We ran DFT-PBEsol on Ge substituting for As in Ga4As3N (P-43m) (1 in 12) and found that its energy of substitution is 0.98 eV.
When PbCl2-type barium dichloride is calculated with PET-OMAD-S (machine-learned potential), the volume is 28.4 Å^3/atom. Experiment gives it a volume of 29.24 Å³/atom (diffraction).
We ran DFT (LDA) on a 2D sheet of ScVTe10 (Amm2, no. 38) (N = 2 layers) (remark: doubtful) and found that its total magnetic moment per atom is 0.05 Bohr magnetons per atom.
We ran DFT-PBEsol on Zr2Ni (I4/mcm) and found that its volume is 17.7 Å^3/atom. Experiment gives Zr2Ni (I4/mcm) a volume of 18.47 Å³/atom (diffraction).
When the (100) surface of C54 TiGe2 (Fddd) (3.8 Å film) is calculated with PW91, the electron work function is 4.13 eV.
When an ordered CdSe0.5Te0.5(11-20) slab (P3m1, no. 156) (4.5 Å thick film) is calculated with DFT (LDA), the E_vac − E_CBM is 3.40 eV.
We ran DFT-PBEsol on a TiRuGe(001) slab (P4/nmm, no. 129) (6.1 Å thick film) and found that its surface energy γ is 1.06 J/m2.
When phosphorus-site sulfur (site 1 of 3) in ordered AlP0.75Sb0.25 (R3m, no. 160) (1-in-12 replacement) is calculated with DFT-PBEsol, the cell parameter a is 3.991 angstrom, the length of lattice vector c is 38.87 angstrom, the mean dopant–neighbour distance over the 4 closest atoms is 2.461 angstrom and the lattice volume change on a per-atom basis is -0.321 %.
We ran DFT-PBEsol on a Sn3STe2(10-10) slab (P-3m1, no. 164) (15.0 Å thick film) and found that its E_vac − E_CBM is 4.20 eV.
We ran rev-vdW-DF2 on a 2D sheet of WSeTe (P-3m1, no. 164) (N = 4 layers) and found that its mean nearest-neighbour (NN) spacing is 2.616 angstrom, its distance between the outermost atomic planes is 23.83 angstrom and its average interlayer spacing is 6.745 angstrom.
When the (110) surface of FeCo3 (Pmmm) (4.0 Å film) is calculated with DFT-PBEsol, the surface energy γ is 2.52 J/m2.
We ran MACE-MPA-0 (machine-learned potential) on ordered Al0.25In0.75Sb (P-43m, no. 215) and found that its ω_max(Γ) of the simulation cell is 281.4 cm^-1.
We ran LAK on the (11-20) surface of GaInSb2 (P3m1) (9.1 Å film) and found that its E_vac − E_CBM is 3.73 eV.
We ran DFT (r2SCAN) on the (110) surface of fcc Ir (Fm-3m) (16.3 Å film) and found that its calculated bandgap energy is 0.00 eV. In experiments on bulk Ir (Fm-3m), the band gap is 0 eV (a metal, no gap).
We ran DFT-PBEsol on a ThGeTe(100) slab (I4/mmm, no. 139) (6.3 Å thick film) (remark: doubtful: the cells may differ in a second way, such as a distortion that only some of them made, so their differences needn't come from the stated change) and found that its electron work function is 3.93 eV.
We ran WC on the (010) surface of calcium diantimonide (CaSb2) (P21/m, no. 11) (8.6 Å thick film) (remark: doubtful) and found that its DOS within ~0.2 eV of EF is 0.441 states/eV per atom.
When a B20 AuBe(001) slab (9.3 Å thick film) is calculated with DFT (r2SCAN), the calculated bandgap energy is 0.00 eV. When bulk AuBe (P213) is measured, the band gap is 0 eV (a metal, no gap).
We ran DFT (LDA) on a neutral gallium-on-sulfur antisite in Ga4TeSe2S (P3m1, no. 156) (periodic cell with 32 atoms) (remark: doubtful: the moment doesn't fit the electron count, so bands are partly filled on this k-mesh) and found that its calculated energy gap between occupied and unoccupied states is 0.000 eV.
We ran DFT (LDA) on a wurtzite cadmium(II) oxide(10-10) slab (9.3 Å thick film) and found that its E_vac − E_CBM is 5.63 eV.
When a BiSb3Se2Te4(010) slab (Cm, no. 8) (4.2 Å thick film) is calculated with DFT (LDA) (remark: doubtful: it includes the strain energy of another functional's geometry), the surface energy γ is 0.30 J/m2.
When GaTaC2 (R3m, no. 160) is calculated with PET-MAD-S 1.6 (machine-learned potential), the heat of formation is 0.16 eV atom⁻¹.
We ran DFT-PBE on a hcp yttrium(11-20) slab (7.2 Å thick film) (remark: doubtful: it includes the strain energy of another functional's geometry) and found that its surface energy γ is 0.98 J/m2.
When an ordered AlP0.5As0.5(11-20) slab (R3m, no. 160) (17.7 Å thick film) is calculated with DFT (r2SCAN) (remark: doubtful: it includes the strain energy of another functional's geometry), the surface energy γ is 0.94 J/m2.
When CuPt-ordered GaP0.5As0.5 is calculated with MACE-MPA-0 (machine-learned potential), the volume is 22.2 Å^3/atom.